{"compound": "BiIn2GaO6", "space_group": "No. 146", "method": "DFT (PBE)", "me* [mₑ]": 0.58}
{"compound": "W3NbS5Se3", "space_group": "P3m1", "method": "r2SCAN+D3(BJ)", "a-axis lattice constant [angstrom]": 3.253, "c lattice constant [angstrom]": 25.17, "ρ [g/cm3]": 7.501, "mean nearest-neighbour (NN) spacing [angstrom]": 2.463}
{"compound": "Cs5RbBr6", "space_group": "No. 10", "system": "-1.6% uniaxial strain along [100]", "method": "PET-OMAD-S+D3(BJ) (machine-learned potential)", "strain energy per atom [meV per atom]": 0.847, "longitudinal stress in uniaxial tension (+) or compression (−) [GPa]": -0.495}
{"compound": "δ-CsPbI3", "method": "DFT (PBEsol)", "ρ [g/cm3]": 5.511, "mean nearest-neighbour (NN) spacing [angstrom]": 3.291, "a-axis lattice constant [angstrom]": 10.38, "b-axis lattice constant [angstrom]": 4.754, "c lattice constant [angstrom]": 17.60, "average first-shell bond length around the I site [angstrom]": 3.222, "experiment": "a = 10.455, b = 4.801, c = 17.773 Å (powder X-ray diffraction, on the paper's own axes)"}